Formula & Symmetry & lab value & Functional & Result \\
\hline
Na₂Sn₂Se₃ & P2₁/c & - & HSE & computed Eg^dir 2.09 eV; bandgap calculated with spin–orbit coupling (SOC) 1.75 eV \\
CuZn₂GaS₄ & I-42m & - & HSE & computed Eg^dir 2.63 eV; bandgap calculated with spin–orbit coupling (SOC) 2.62 eV \\
stannite-type Cu₂HgSnSe₄ & - & band gap = 0.17 eV (stannite, 300 K, direct) & HSE & computed Eg^dir 0.32 eV; bandgap calculated with spin–orbit coupling (SOC) 0.24 eV \\
BiSbTe₃ & R3m & - & HSE & computed Eg^dir 0.65 eV; bandgap calculated with spin–orbit coupling (SOC) 0.07 eV \\
koechlinite (Bi₂MoO₆) & - & band gap = 2.73 eV (orthorhombic gamma phase (Aurivillius), powder, UV-Vis diffuse reflectance) & HSE & computed Eg^dir 3.13 eV; bandgap calculated with spin–orbit coupling (SOC) 3.10 eV \\
In₂SnTe & I-42d & - & HSE & computed Eg^dir 0.23 eV; ρ_calc 5.41 g cm⁻³; energy above the lowest-energy combination of other phases 16 meV atom⁻¹ \\
AgZn₂AlSe₄ & I-42m & - & HSE & computed Eg^dir 2.26 eV \\
huntite-type YGa₃(BO₃)₄ & - & - & HSE & computed Eg^dir 7.05 eV; bandgap calculated with spin–orbit coupling (SOC) 6.77 eV \\
magnesiochromite (MgCr₂O₄) & - & MgCr2O4 (Fd-3m): band gap = 2.98 eV (nanostructure) & HSE & computed Eg^dir 4.75 eV \\
RbAgHfTe₃ & P2₁/m & - & HSE & computed Eg^dir 0.77 eV; bandgap calculated with spin–orbit coupling (SOC) 0.58 eV \\
AgCuHgGeS₄ & I-4 & - & HSE & computed Eg^dir 1.04 eV; bandgap calculated with spin–orbit coupling (SOC) 1.03 eV \\
Sn₂P₂Se₆ & Pc & band gap = 2.0 eV (77 K) & HSE & computed Eg^dir 2.15 eV \\
KNa₃Al₄Se₆ & C2/m & - & HSE & computed Eg^dir 2.81 eV; bandgap calculated with spin–orbit coupling (SOC) 2.64 eV \\
K3BiO3 & I-43m & - & HSE06+D3 & computed Eg^dir 4.10 eV; bandgap calculated with spin–orbit coupling (SOC) 3.92 eV; ρ_calc 4.31 g cm⁻³; energy above the lowest-energy combination of other phases -78 meV atom⁻¹ \\
Sillén-type BaBiO₂Br & - & - & HSE & computed Eg^dir 4.33 eV \\
RbCu2I3 & Cmcm & - & HSE & computed Eg^dir 3.58 eV; bandgap calculated with spin–orbit coupling (SOC) 3.37 eV \\